Calculated properties

| Formula | Space group | System | Method | Remark | Result | measured |
|---|---|---|---|---|---|---|
| tetragonal Zr₂Fe₂GeSb | #122 | FM state | v2-sregTM | - | computed band gap Eg 0.00 eV | - |
| rhombohedral Gd₆TaO₁₂ | #148 | - | r2SCAN | - | E_f -3.61 eV/atom | - |
| orthorhombic In₂B₂NAs₃ | #38 | under 9 GPa pressure | MVS | - | electronic DOS in a window of about ±0.2 eV centered on the Fermi energy 0.304 states/eV per atom | - |
| monoclinic In₄CuO₇ | #12 | - | r2SCAN | - | E_f -1.47 eV/atom | - |
| tetragonal Ti₂Ag | #139 | uniaxially strained by -0.75% along [001] | mBEEF | - | electronic DOS in a window of about ±0.2 eV centered on the Fermi energy 0.499 states/eV per atom; average Fermi velocity 4.030 10⁵ m/s | - |
| Pb2CdSnS4 | R-3m | - | DD-r²SCANH | - | computed band gap Eg 0.86 eV | - |
| SrFeRhAs2 | C2 | - | HSE06 | doubtful: it includes the strain energy of another functional's geometry | E_f -0.53 eV/atom | - |
| Ag7Cu | P4/mmm | - | PET-OMAD-S (machine-learned potential) | - | E_f 0.03 eV/atom | - |
| hexagonal TaNi₃ | #194 | - | r2SCAN | - | density 12.37 g/cc; average distance from each atom to its closest neighbor 2.500 Å; unit cell dimension a 5.087 Å; lattice parameter c 4.277 Å; avg. NN distance at the Ni site (12 neighbors) 2.566 Å | - |
| monoclinic Ca₂RuAu₃O₆ | #12 | - | optPBE-vdW | doubtful: it includes the strain energy of another functional's geometry | E_f -1.53 eV/atom | - |
| Rh4Sb4SeS3 | R3 | -1.5% biaxial strain in the (0001) plane | HSE06 | - | V/N 18.2 Å^3/atom | - |
| NbMoRuCo | F-43m | - | PBEsol+SOC | - | magnetization M 0.13 μB per atom | - |
| orthorhombic Sr₂Mg₂SiGe | #26 | - | r2SCAN | - | computed band gap Eg 0.25 eV | - |
| hexagonal Hf₄AlC₂Se | #187 | +0.75% isotropic strain within the (0001) plane | PET-MAD-S 1.6 (machine-learned potential) | - | V/N 16.3 Å^3/atom | - |
| orthorhombic RhNi₃Ag₂ | #38 | - | BEEF-vdW | - | electronic DOS in a window of about ±0.2 eV centered on the Fermi energy 1.353 states/eV per atom; spin polarisation near the Fermi level -67.06 %; maximum local spin moment 0.656 μB | - |
| zinc-blende MnN | F-43m | - | r2SCAN | - | bulk modulus 291 GPa | MnN (I4/mmm): bulk modulus = 173 GPa (powder, X-ray diffraction in a diamond anvil cell) |